Within PBE, HfMoSe3Te [P3m1, No. 156] (+3% biaxial strain in the (0001) plane) is found to have a density of states within about 0.2 eV of the Fermi level of 0.324 states/eV per atom.
Within PBE, orthorhombic AsTaO<sub>4</sub> [Cmmm, #65] is found to have a density of 7.120 g/cm³, a mean distance to the nearest neighbour of 2.020 Å, a lattice constant a of 6.798 Å, a lattice constant b of 7.002 Å, a lattice constant c of 3.134 Å and a mean distance from the As site to its 6 nearest neighbours of 2.145 Å.
Within HSE06, tetragonal Al<sub>2</sub>AsSb [P-4m2, #115] (P222 order) is found to have a computed band gap of 1.4 eV.
An ultrathin sheet of PtSnSe<sub>4</sub> (-1.5% biaxial strain in its plane) was studied in r²SCAN, where its electron affinity equals 4.7 eV.
Within r²SCAN, monoclinic Nb<sub>2</sub>SrC<sub>2</sub> [P2/m, #10] is found to have a volume of 18 Å³/atom.
tetragonal Ni<sub>4</sub>Co<sub>3</sub>Cu<sub>3</sub> [P4mm, #99] was studied in LDA, where its computed band gap equals 0.0 eV.
hexagonal Ni<sub>3</sub>Mn<sub>3</sub>AsP<sub>2</sub> [P-6, #174] (+1.2% biaxial strain in the (0001) plane) was studied in PBEsol, where its density of states within about 0.2 eV of the Fermi level equals 0.675 states/eV per atom, its spin polarisation near the Fermi level equals -60.66 %, its largest spin moment on one atom equals 2.295 μB, its energy relative to the unstrained cell equals 2.909 meV/atom and its mean in-plane stress, positive in tension equals 3.303 GPa.
orthorhombic Al<sub>8</sub>Ni<sub>7</sub>Co [Pmmm, #47] was studied in LAK, where its density of states within about 0.4 eV of the Fermi level equals 0.412 states/eV per atom, its spin polarisation near the Fermi level equals -7.62 % and its largest spin moment on one atom equals 1.214 μB.
Experiment gives Nd2O2S (P-3m1) a volume of 18.31 Å³/atom (diffraction). Nd2O2S [P-3m1] was studied in PBE, where its volume equals 18 Å³/atom.
Hf2GeTiO8 [P-42m] (on the lattice of Hf2ZrTiO8) was studied in PBEsol, where its computed smallest direct gap equals 2.397 eV.
Co4Pd [Cmcm] was studied in PBE, where its formation energy equals 0.0 eV/atom.
Rb3K3Ag2O2 [P4mm] was studied in PBE+D4 (remark: without LO-TO splitting), where its highest zone-center phonon frequency equals 278 cm-1.
Experimentally, CoPtO2 (delafossite, R-3m) at ambient pressure has a = 2.82, c = 17.8 Å. Within PBEsol, rhombohedral CoPtO<sub>2</sub> [R-3m, #166] (at 1.5 GPa) is found to have a lattice constant a of 2.801 Å, a lattice constant c of 17.71 Å, a density of 11.84 g/cm³, a mean distance to the nearest neighbour of 1.909 Å, a shortest distance from Co to its first shell of neighbours of 1.884 Å and a longest distance from Co to its first shell of neighbours of 1.884 Å.
Ta3Nb3C2N4 [Cm] (-1% biaxial strain in the (001) plane) was studied in PBEsol, where its lattice constant a equals 11.97 Å, its lattice constant b equals 2.967 Å, its lattice constant c equals 7.562 Å, its density equals 11.93 g/cm³, its mean distance to the nearest neighbour equals 2.172 Å and its shortest distance from C to its first shell of neighbours equals 2.168 Å.
cubic CuLi<sub>2</sub>Sb [F-43m, #216] (+2% biaxial strain in the (001) plane, other dimensions held) was studied in HSE06, where its computed band gap equals 0.9 eV.
Within PBE+D3(BJ), orthorhombic W<sub>3</sub>NbSe<sub>8</sub> [Imm2, #44] (-4.5% uniaxial strain along [001]) is found to have a volume of 20 Å³/atom.